Simulation summary

1. M'-YTaO4 in P2/c, (010) surface, 5.4 Å film: AM05 electron affinity χ 2.81 eV
2. cubic AlH3 in Fd-3m, neutral H vacancy (V_H), Al-rich limit, 64-atom supercell: r2SCAN+D3(BJ) (remark: doubtful: it includes the strain energy of another functional's geometry) E_form 1.37 eV
3. TiO2 in P63/mmc: PBEsol theoretical band gap E_g 3.30 eV [observed: TiO2 (anatase, I41/amd): band gap 3.2 eV (bulk value)]
4. beta-brass (CuZn), substitutional Li on the Zn site (Li_Zn), substituted fraction x = 1/16: r²SCAN substitution energy E_sub 0.02 eV
5. In3P2As in I-4m2, neutral In vacancy (next to 4 P), 30-atom cell: PW91 theoretical largest eigenvalue gap in the neighborhood of the Fermi level 0.518 eV, theoretical energy of the lowest unoccupied state relative to the highest occupied state 0.000 eV
6. cubic TiGa3(111) surface in Pm-3m, slab thickness = 4.5 Å: PBEsol WF 4.38 eV
7. tetragonal B2Te5(100) surface in I4/m, slab thickness = 3.8 Å: PBEsol+D3(BJ) (remark: doubtful: it includes the strain energy of another functional's geometry) surface formation energy 0.63 J/m^2
8. monoclinic WMoSi4(100) surface in C2/m, slab thickness = 7.8 Å: PBEsol mean density of states in a window of roughly ±0.2 eV centred on E_F 0.519 states/eV per atom
9. monoclinic Mo4Se3S5 in Cm, neutral antisite Se on the Mo sublattice (Se_Mo) (site 1 of 4), 24-site supercell, all Δμ = 0 relative to the elemental phases: LDA (remark: doubtful: it includes the strain energy of another functional's geometry) E_form 5.64 eV
10. rhombohedral GaAlN2(11-20) surface in R3m, slab thickness = 7.8 Å: HSE06@PBE theoretical E_g (direct) 3.205 eV
11. InAlSbP in Cm: LDA cell volume per atom 26.4 Å3/atom
12. cubic VB(110) surface in Fm-3m, slab thickness = 10.6 Å: PET-MAD-S 1.6 (machine-learned potential) surface formation energy 3.98 J/m^2
13. tetragonal YScInN3(110) surface in I4mm, slab thickness = 9.3 Å: LDA (remark: doubtful: it includes the strain energy of another functional's geometry) surface formation energy 1.13 J/m^2
14. rhombohedral Sc2Ni2SnTe in R3m, neutral H interstitial defect (H_i), 24-atom supercell: PBEsol largest atomic shift in the host crystal 0.089 angstrom
15. monoclinic SnSiO4 in P21, substitutional P on the O site (P_O) (site 7 of 8), substituted fraction x = 1/16: MACE-MPA-0 (machine-learned potential) substitution energy E_sub 4.65 eV
16. CoCu in P-3m1, (10-10) surface, 8.7 Å film: PBE net magnetization 0.84 μB per atom
17. Sn2Si3Ge5 in Cm, neutral Ge-on-Si antisite (site 1 of 2), 30-atom cell: HSE06 theoretical largest eigenvalue gap in the neighborhood of the Fermi level 0.623 eV, theoretical energy of the lowest unoccupied state relative to the highest occupied state 0.623 eV
18. elpasolite Cs2KScCl6(110) surface, slab thickness = 15.7 Å: PBE surface formation energy 0.16 J/m^2
19. orthorhombic Ag2CuSn(100) surface in Pmn21, slab thickness = 4.6 Å: PBEsol surface formation energy 0.85 J/m^2
20. rhombohedral CuCrS2(11-20) surface in R3m, slab thickness = 3.5 Å: PBE WF 4.67 eV
21. monoclinic In2GaAlP4 in Cm, neutral P vacancy (V_P) (site 7 of 8), 32-atom supercell: r2SCAN+rVV10 (remark: doubtful) total spin magnetic moment of the cell 0.333 Bohr magnetons, maximum spin magnetic moment on a single atom 0.033 Bohr magnetons
22. monoclinic Bi2Sb2Se3Te3 in C2/m: MACE-MPA-0 (machine-learned potential) ΔE_f -0.28 eV/atom
23. Ba2CaIrO6 in Fm-3m: PBE (remark: not the ground state) a 8.467 angstrom [observed: a = 8.364 Å (298 K, diffraction)]
24. A-type Sc2O3, substitutional N on the O site (N_O) (4-fold site), substituted fraction x = 1/18: PBEsol theoretical largest eigenvalue gap in the neighborhood of the Fermi level 2.499 eV, theoretical energy of the lowest unoccupied state relative to the highest occupied state 0.620 eV [observed: undoped Sc2O3 (cubic, Ia-3): band gap 6.0 eV]
25. Cs2GeCl6, (111) film, about 11 Å thick: PBEsol E_vac − E_VBM 6.50 eV
26. monoclinic Na2LiRh3O6(010) surface in C2/m, slab thickness = 9.4 Å: r²SCAN theoretical E_g (direct) 0.250 eV
27. 2H-WSe2, neutral Se vacancy (V_Se), 24-atom supercell: PBE+D3(BJ) theoretical largest eigenvalue gap in the neighborhood of the Fermi level 0.520 eV, theoretical energy of the lowest unoccupied state relative to the highest occupied state 0.520 eV [observed: undoped WSe2 (2H, P63/mmc): band gap 1.2 eV]
28. rhombohedral AgBiS2(11-20) surface in R-3m, slab thickness = 8.0 Å: PBEsol surface formation energy 0.49 J/m^2
29. L12 AuPd3(111) surface, slab thickness = 4.5 Å: PBE mean density of states in a window of roughly ±0.2 eV centred on E_F 1.605 states/eV per atom
30. cubic Cs2HfCl6(111) surface in Fm-3m, slab thickness = 11.9 Å: HSE06@PBE theoretical E_g (direct) 5.863 eV [observed: bulk Cs2HfCl6 (Fm-3m): optical gap 5.6 eV (powder, photoluminescence excitation maximum of the intrinsic 375 nm emission)]
31. monoclinic Cd4SSe3(010) surface in Cm, slab thickness = 4.3 Å: HSE06@PBE theoretical E_g (direct) 2.975 eV
32. Hf3ZrSi4Se2S2 in I4mm: r²SCAN theoretical band gap E_g 0.00 eV